Computed values

At the PBEsol level, TaNb3V4Al4 [Pmm2] (+1% biaxial strain in the (001) plane) (remark: without LO-TO splitting) shows a top zone-centre optical mode of 504 cm⁻¹.
According to PET-OMat-S (machine-learned potential), Tl2HSBr [No. 99] (remark: without LO-TO splitting) has a top zone-centre optical mode of 2592 cm⁻¹.
According to AM05, Zr2CS MAX phase [No. 194] has a D(E) averaged from about 0.2 eV below to about 0.2 eV above E_F of 0.216 states/eV per atom.
At the r²SCAN level, MoW2GeC4 [No. 156] (+1% biaxial strain in the (11-20) plane) shows a D(E) averaged from about 0.2 eV below to about 0.2 eV above E_F of 0.470 states/eV per atom, a strain energy E_s of 2.669 meV atom⁻¹ and a mean in-plane stress (negative in compression) of 3.550 GPa.
According to HSE06, CdZn4S3Te2 [R3m] has a calculated band-gap energy of 1.28 eV.
According to Stillinger-Weber (force field), ZnCdS2 [No. 115] (-0.8% uniaxial strain along [001]) has an average volume per atom of 22.1 Å^3/atom.
According to HSE06, Cu3YAs2 [No. 164] (remark: without LO-TO splitting) has a top zone-centre optical mode of 202 cm⁻¹.
According to r²SCAN, Pt2Au [No. 164] has a θ_D from the mean sound velocity of 198.7 K.
At the rMS-RPBEl level, AlIn3P4 [No. 6] shows an average volume per atom of 24.8 Å^3/atom.
At the EAM (force field) level, Co8AgPd [C2/m] shows an average volume per atom of 12.3 Å^3/atom.
At the r²SCAN level, RhPdYGe2 [No. 119] shows an intrinsic resistivity at 300 K of 33.7 μΩ·cm.
According to HSE06+D3(BJ), AuNCO [No. 63] has a m_e* of 0.37 m0.
At the LDA level, GaIn2Ag3O6 [No. 12] shows a calculated band-gap energy of 0.38 eV.
According to r2SCAN+SOC, GaTa3C2 [No. 194] has a D(E) averaged from about 0.4 eV below to about 0.4 eV above E_F of 0.202 states/eV per atom.
According to HSE06, CdSc2O4 [No. 160] has a calculated minimum direct energy gap of 3.734 eV.
At the optPBE-vdW level, GeBi2Te4 [No. 166] (-1.5% uniaxial strain along [0001]) shows an average volume per atom of 33.9 Å^3/atom. In experiments on unstrained GeBi2Te4 (R-3m), the volume is 29.61 Å³/atom (diffraction).
At the PBEsol level, Ti7Al [P4/mmm] shows a basal-plane ρ_e-ph at 300 K of 77.88 μΩ·cm, a ρ_c (phonon-limited, 300 K) of 146.4 μΩ·cm, an electron-phonon mass enhancement parameter λ of 0.673 and an electron mean free path λ (300 K) of 1.613 nm.
According to HSE06, SnBa3S4O [No. 160] (remark: doubtful: two programs disagree under PBEsol; without LO-TO splitting) has a top zone-centre optical mode of 601 cm⁻¹.
At the r²SCAN level, Ir2PtSi4 [No. 166] (at 3 GPa) shows a lattice parameter a of 3.745 Å, a cell parameter along the c axis of 26.25 Å, a density ρ of 10.81 g cm⁻³, a mean nearest-neighbor separation of 2.425 Å and an average distance from the Ir site to its 8 nearest neighbors of 2.498 Å.
According to LDA, InGa3P2Bi2 [No. 115] has a calculated band-gap energy of 0.00 eV.
According to PBEsol, B1 AlN (-1% biaxial strain in the (111) plane) has a calculated minimum direct energy gap of 5.792 eV. In experiments on AlN (F-43m), the smallest direct gap is 5.93 eV (film, spectroscopic ellipsometry).
According to PBEsol, AlTl2AgF6 [No. 225] has a lowest zone-centre optic mode frequency (negative when imaginary) of -27.25 cm⁻¹.
At the r²SCAN level, AuCo4Lu [No. 216] (remark: without LO-TO splitting) shows a top zone-centre optical mode of 279 cm⁻¹.
According to SevenNet-l3i5 (machine-learned potential), Co4Rh [I4/m] (+1% biaxial strain in the (001) plane) has an average volume per atom of 11.5 Å^3/atom.
According to r²SCAN, HfGe [P63/mmc] (started as NiAs type) has a basal-plane ρ_e-ph at 300 K of 26.75 μΩ·cm, a ρ_c (phonon-limited, 300 K) of 24.17 μΩ·cm, an electron-phonon mass enhancement parameter λ of 0.278 and an electron mean free path λ (300 K) of 11.62 nm. Experiment gives HfGe (Pnma) a resistivity of 160 μΩ cm (polycrystal, 293 K, four-probe).
At the PET-MAD-S 1.6 (machine-learned potential) level, SrCuIn3 [I4mm] shows an incompressibility of 53 GPa.
At the r²SCAN level, GaAgSr2 [No. 225] shows an average volume per atom of 29.4 Å^3/atom.
According to rev-vdW-DF2, Cu3TaS3Te [R3m] has a m_e* of 1.23 m0.
According to MS1, CuCsF5 [No. 71] (remark: doubtful: it includes the strain energy of another functional's geometry) has an E_f of -1.70 eV per atom.
At the HISS level, Sr3BaO4 [No. 221] (+2% biaxial strain in the (001) plane) shows a calculated band-gap energy of 4.41 eV.
At the optB86b-vdW level, Pt6SrB2 [No. 191] shows a D(E) averaged from about 0.2 eV below to about 0.2 eV above E_F of 0.280 states/eV per atom.
At the PET-OMat-S (machine-learned potential) level, YTaN2O [Pmc21] shows an average volume per atom of 12.8 Å^3/atom.